Compound  Space group  Case  Functional  Remark  Result  lab value
hexagonal AlBN2  P-6m2, No. 187  -  LDA  -  orientationally averaged electronic relative permittivity ε_r,∞ 4.511  -
NaV2O5  Pmmn  -  r2SCAN  -  a-axis lattice constant 3.588 angstrom; cell parameter along the b axis 11.27 angstrom; lattice parameter c 4.819 angstrom; crystallographic density D_x 3.493 g/cc; avg. NN distance r_NN 1.813 angstrom  a = 3.61, b = 11.311, c = 4.8 Å (295 K, diffraction, on the paper's own axes); NaV2O5 (α', Pmn21): density = 3.42 g/cm³ (directly measured density)
monoclinic ZrNbRu2Si2  Pm, No. 6  under 4 GPa  r2SCAN  -  maximum distance from Nb to its first-shell neighbors 3.393 angstrom; (V − V_0)/V_0 -1.718 %  -
orthorhombic SnSi11  C222, No. 21  under 3 GPa  r2SCAN  doubtful  lattice parameter c 20.84 angstrom; shortest Sn nearest-neighbour distance 2.677 angstrom  -
ZrTa2C3  P-3m1  +3.6% biaxial strain in the (0001) plane  rev-vdW-DF2  -  calculated VBM–CBM gap 0.00 eV  -
trigonal Na2ZnSiSe4  P-3m1, No. 164  -  PBE+D3(BJ)  -  average volume per atom 24.2 Å³/atom  -
trigonal Bi5SbS6  P3m1, No. 156  -  PBE+D3(BJ)  -  formation energy per atom -0.38 eV/atom  -
hexagonal Ge3Hf3N8  P-6, No. 174  -  PET-OMat-S (machine-learned potential)  -  elastic stiffness constant C44 27.55 GPa; Voigt-Reuss-Hill Poisson ratio ν_VRH 0.382; longitudinal sound speed in the polycrystalline material 5.229 km/s; polycrystalline transverse sound velocity 2.286 km/s; Debye temperature derived from elastic moduli 312.1 K  -
orthorhombic AuBi4  Ccce, No. 68  -  revPBE+D3(BJ)  -  average volume per atom 28.8 Å³/atom  -
rhombohedral ZrNbCSi  R3m, No. 160  -  PET-OMat-S (machine-learned potential)  -  bulk modulus B 156 GPa  -
tetragonal Sc2InN3  I4/mmm, No. 139  -  WC  doubtful: it includes the strain energy of another functional's geometry  formation energy per atom -1.51 eV/atom  -
Sc3AlGe  Pm-3m  -  PET-OMat-S (machine-learned potential)  -  bulk modulus B 60 GPa  -
rhombohedral SrBiFeMnO6  R3, No. 146  -  PBE+U  -  magnetic moment 0.80 μB per atom  -
trigonal ZrTiVN3  P-3m1, No. 164  ordering with P-3m1 symmetry, 33% of pairs unlike  PET-OMAD-S (machine-learned potential)  -  average volume per atom 9.8 Å³/atom  -
Sn3S5Se  P3m1  -2.25% biaxial strain in the (0001) plane  HSE06@PBE  -  calculated VBM–CBM gap 1.23 eV  -
PbZnSSe  P3m1  at 6 GPa  WC  -  hole effective mass (harmonic mean over directions) 0.597 mₑ  -
PtPdTe4  P21/c  +2.4% uniaxial strain along [001]  r2SCAN  -  a-axis lattice constant 6.612 angstrom; cell parameter along the b axis 6.611 angstrom; lattice parameter c 6.802 angstrom; crystallographic density D_x 9.069 g/cc; avg. NN distance r_NN 2.728 angstrom; shortest Te nearest-neighbour distance 2.722 angstrom  -
monoclinic FeCo2NiB4  Pm, No. 6  -  PBEsol  -  shortest Co nearest-neighbour distance 2.035 angstrom; maximum distance from Co to its first-shell neighbors 2.143 angstrom  -
monoclinic ordered AlP0.875As0.125  Cm, No. 8  biaxial ε_∥ = +2%, (010) plane  PBEsol  -  calculated VBM–CBM gap 0.30 eV  -
Mn4SeTe3  P4mm  -  LDA  -  largest atomic spin magnetic moment 3.380 μ_B  -
CoPt3Ni2Cu6  Pmm2  +2.4% biaxial strain in the (100) plane, other dimensions held  PBEsol  -  magnetic moment 0.15 μB per atom  -
cubic Ca2OsH6  Fm-3m, No. 225  -  PBEsol  -  a-axis lattice constant 7.149 angstrom; crystallographic density D_x 5.026 g/cc; avg. NN distance r_NN 1.897 angstrom  -
tetragonal SnGe2O3  I4/mmm, No. 139  -  SevenNet-0 (machine-learned potential)  without LO-TO splitting  highest phonon wavenumber at q = 0 (without LO–TO splitting) 584 cm⁻¹  -
monoclinic TlPbCr2F9  C2/c, No. 15  -  PBE+U  -  a-axis lattice constant 7.780 angstrom; cell parameter along the b axis 12.77 angstrom; lattice parameter c 7.955 angstrom; cell angle beta (conventional cell) 95.70 degrees  -